Simulation summary

[DFT (PBE)] CdSnO3 (cadmium metastannate) [R32, #155], biaxial ε∥ = +3%, (0001) plane: strain energy per atom = 19.38 meV atom⁻¹, mean biaxial stress (tension positive) = 7.713 GPa
[WC] CaAl2Ge2 [P-3m1, #164], +1.6% strain applied along the [0001] axis: density of states within about 0.2 eV of the Fermi energy = 0.110 states/eV per atom
[DFT (PBEsol)] Co3Pd [P-3m1, #164], +3% strain along [0001], no Poisson relaxation: density of states within about 0.4 eV of the Fermi energy = 1.070 states/eV per atom, spin polarization around the Fermi energy = -61.42 %, largest local magnetic moment (spin contribution) = 1.935 μ_B, strain energy per atom = 12.01 meV atom⁻¹, axial stress under uniaxial loading (tensile positive) = 10.62 GPa
[WC] Sn2SSe, two-dimensional structure (remark: doubtful): E_vac − E_VBM = 4.4 eV
[DFT (PBE)] CrMn22B3C3 [R3m, #160]: volume per atom = 10 Å3/atom
[DFT (PBEsol)] PtNi3Si4 [Pm]: density of states within about 0.2 eV of the Fermi energy = 0.300 states/eV per atom
[MACE-MPA-0 (machine-learned potential)] Ga5InP2As4 [R3, #146]: elastic constant C44 = 26.72 GPa
[PET-OMAD-S (machine-learned potential)] AlB2P3 [P3m1, #156], -1% strain applied along the [0001] axis: volume per atom = 14 Å3/atom
[DFT (LDA)] B2NSb [P-6m2] (remark: without LO-TO splitting): maximum zone-center phonon frequency (no LO-TO splitting) = 1074 cm-1
[rSCAN] TiNbN2 [P4/mmm, #123]: density of states within about 0.2 eV of the Fermi energy = 0.464 states/eV per atom
[DFT (PBE)] Ti6BSn2 [P-62m, #189]: formation enthalpy = -0.4 eV/atom
[DFT (PBEsol)] Pd6Si2Ge [P3, #143]: volume per atom = 14 Å3/atom
[WC] HfNb7N8 [Cmmm, #65]: formation enthalpy = -1.5 eV/atom
[DFT (PBEsol)] Na3As (sodium arsenide) [P63/mmc, #194]: K0 = 24 GPa [measured: bulk modulus = 24.5 GPa (α)]
[DFT (PBE)] Hf2GeSiO8 [Pmmm, #47]: directionally averaged hole effective mass (harmonic mean) = 2.336 m0
[DFT (PBEsol)] AlB2-type ThAl2: elastic-constant Debye temperature TD = 347.3 K
[DFT (r2SCAN)] TiMo3N4 [P2/m, #10], biaxial ε∥ = +0.8%, (001) plane: length of lattice vector a = 4.973 Å, lattice constant b = 2.880 Å, c lattice constant = 5.600 Å, calculated density = 8.113 g/cm3, mean NN distance = 2.156 Å, min. Mo–1NN distance = 2.159 Å
[RPBE] KLiNb2O6 [R3m, #160], R3m ordering, 70% unlike pairs (remark: doubtful: it includes the strain energy of another functional's geometry): formation enthalpy = -2.2 eV/atom
[GW (G0W0@PBE)] HfTiO4 (hafnium titanate) [P-421m, #113], +1% strain applied along the [100] axis: theoretical Eg = 3.8 eV [measured: HfTiO4 (orthorhombic, Pbcn): optical gap = 3.42 eV (film, as deposited, indirect allowed transition, XPS Hf:Ti 0.48:0.52, optical absorption)]
[rev-vdW-DF2] Ti3W3Al2C4 [P-3m1, #164]: formation enthalpy = -0.6 eV/atom
[DFT (PBE)] La5AgPb3 [P63/mcm, #193]: density of states within about 0.4 eV of the Fermi energy = 1.019 states/eV per atom
[PET-OMat-S+D3(BJ) (machine-learned potential)] corundum-type In2O3 [R-3c], +2% biaxial strain in the (0001) plane, other dimensions held: strain energy per atom = 12.52 meV atom⁻¹, mean biaxial stress (tension positive) = 7.332 GPa
[DFT (PBE)] SnSi7 [P-43m, #215], constrained to the GeSi7 lattice (remark: doubtful: the gap is so narrow that the bands may be crossed or inverted): theoretical Eg = 0.1 eV
[DFT (PBEsol)] GaAl3O6 [Cm, #8], biaxial ε∥ = +1.5%, (001) plane: effective mass of electrons = 0.34 m0
[HSE06@PBE] ZnIn2Se4 [Aem2], +2.4% biaxial strain in the (001) plane: theoretical Eg (direct) = 1.687 eV [measured: unstrained ZnIn2Se4 (alloy, I-42m): smallest direct gap = 1.82 eV]
[DFT (PBE)] TiVO4 [P-421m, #113]: net spin moment = 0.2 μ_B/atom
[HSE06+D3(BJ)] Ga5P3As2 [R3m, #160]: theoretical Eg = 1.7 eV [measured: GaAs0.4P0.6 (alloy, F-43m): band gap = 2.1 eV (300 K)]
[MACE-MPA-0 (machine-learned potential)] In2GaAlSe6 [P-6m2]: lowest zone-centre optic mode frequency (negative when imaginary) = -81.91 cm-1
[r2SCAN+D3(BJ)] Tl2Ga2Se3Te [P3m1]: calculated density = 6.543 g/cm3, mean NN distance = 2.613 Å, length of lattice vector a = 4.000 Å, c lattice constant = 33.44 Å, ⟨d⟩ from the Tl site to its 4 NNs = 2.730 Å
[DFT (r2SCAN)] CrH2 [Fm-3m] (remark: not the ground state): net spin moment = 1.1 μ_B/atom
[PBE+U] KNaFeF4 [I4mm, #107]: net spin moment = 0.0 μ_B/atom
[DFT (LDA)] WMoN2 [Cm]: length of lattice vector a = 9.807 Å, lattice constant b = 5.664 Å, c lattice constant = 5.643 Å, calculated density = 13.04 g/cm3, mean NN distance = 2.136 Å, lattice parameter β (conventional cell) = 90.09 °